Within r2SCAN, InB₄Sb₅ [Cm, No. 8] is found to have a formation enthalpy of 0.36 eV atom⁻¹.
HfWO5 [I4mm] (at 12 GPa) was studied in HSE06@PBE, where its calculated smallest valence-to-conduction band gap at the same k-point equals 3.604 eV.
L10 PtPd ((001) plane strained biaxially by +0.75%) was studied in PBE+SOC, where its density of states within about 0.2 eV of the Fermi energy equals 1.645 states/eV per atom and its average v_F equals 3.081 10⁵ m/s.
Experiment gives unstrained WSi2 (I4/mmm) a volume of 13.48 Å³/atom (diffraction). hexagonal tungsten disilicide [P6₂22, No. 180] ((112̄0) plane strained biaxially by -1%) was studied in r2SCAN, where its volume per atom equals 13.2 Å³/atom.
Al₂AsSb [P4̄m2, No. 115] ([110] axis strained uniaxially by -1%) was studied in HSE06, where its calculated smallest valence-to-conduction band gap at the same k-point equals 1.407 eV.
HgBrI [P4̄m2, No. 115] was studied in PET-OMAD-S+D3(BJ) (machine-learned potential), where its volume per atom equals 33.4 Å³/atom.
NbSSe [P3̄m1, No. 164] was studied in PBE+D3(BJ), where its density of states within about 0.2 eV of the Fermi energy equals 0.884 states/eV per atom, its elastic constant C11 equals 163.4 GPa, its elastic constant C12 equals 55.00 GPa, its elastic constant C13 equals 16.24 GPa, its elastic constant C33 equals 58.53 GPa and its elastic constant C44 equals -8.87 GPa.
YInN₂ [C2/m, No. 12] ([100] axis strained uniaxially by -1%) was studied in MACE-MPA-0 (machine-learned potential), where its elastic strain energy equals 1.146 meV/atom and its tension-positive uniaxial stress equals -2.630 GPa.